Calculated properties

[RPBE] tetragonal strontium titanate (remark: doubtful): formation energy = -3.12 eV per atom [expt.: SrTiO3 (Pm-3m): formation enthalpy = -1671 kJ/mol (298 K, Kubaschewski's thermochemical tables)]
[PET-OMat-S (machine-learned potential)] GeSi14Sn (Cm): formation energy = 0.05 eV per atom
[DFT (LDA)] HfTiO4 (hafnium titanate) (Pc) (remark: doubtful: it includes the strain energy of another functional's geometry): formation energy = -3.76 eV per atom [expt.: HfTiO4 (orthorhombic alpha-PbO2 type, disordered, Pbcn): formation enthalpy = -2034 kJ/mol (powder, 298 K, oxide-melt solution calorimetry with tabulated oxide enthalpies)]
[DFT (PBE)] Al2Ru (I4/mmm): formation energy = -0.65 eV per atom
[PBE+D3(BJ)] Bi3SbSe2Te4 (Pm), two-dimensional crystal, 1 ML: formation energy = -0.17 eV per atom
[SevenNet-l3i5 (machine-learned potential)] HfO8Ta2Ti (Cmm2): formation energy = -2.94 eV per atom
[DFT (PBEsol)] Mg2LuB6 (Cmmm): formation energy = -0.35 eV per atom
[DFT (PBE)] As2BiMg6Sb (Fmm2): formation energy = -0.41 eV per atom
[DFT (LDA)] MoO12W3 (Cm) (remark: doubtful: it includes the strain energy of another functional's geometry): formation energy = -2.40 eV per atom
[DFT (PBE)] Ag3S2TaTe2 (Cmm2): formation energy = -0.39 eV per atom
[DFT (LDA)] In2SSe (P63mc), two-dimensional crystal, 1 ML (remark: doubtful: it includes the strain energy of another functional's geometry): formation energy = -0.51 eV per atom
[rev-vdW-DF2] Pt2Se3Te (P2/m) (remark: doubtful: it includes the strain energy of another functional's geometry): formation energy = -0.34 eV per atom
[LAK] FeMnPdPt5 (Amm2) (remark: doubtful: it includes the strain energy of another functional's geometry): formation energy = -0.42 eV per atom
[vdW-DF-cx] α-molybdenum trioxide, two-dimensional crystal, 1 ML (remark: doubtful: it includes the strain energy of another functional's geometry): formation energy = -1.97 eV per atom
[WC] Al2LaO6Y (R32) (remark: doubtful: it includes the strain energy of another functional's geometry): formation energy = -3.39 eV per atom
[MACE-MPA-0 (machine-learned potential)] AlInN8Sc4Y2 (P-1): formation energy = -1.43 eV per atom
[DFT (PBE)] N4Si2Zr (Cc): formation energy = -1.08 eV per atom
[DFT (PBEsol)] Zr3CN2 (Immm) (remark: doubtful: it includes the strain energy of another functional's geometry): formation energy = -1.66 eV per atom
[PET-OMat-S (machine-learned potential)] Ag3Ir (Pm-3m): formation energy = 0.40 eV per atom
[PET-OMat-S (machine-learned potential)] In3P2Sb (Pm): formation energy = -0.15 eV per atom
[DFT (PBEsol)] Si4Ti3V (Pmmm): formation energy = -0.55 eV per atom
[r2SCAN+D3(BJ)-ATM] Nb2AsP (Pc): formation energy = -0.97 eV per atom
[MACE-MPA-0 (machine-learned potential)] WMo5 (P2/m): formation energy = 0.00 eV per atom
[DFT (PBEsol)] CNZr4 (Cmmm): formation energy = -1.03 eV per atom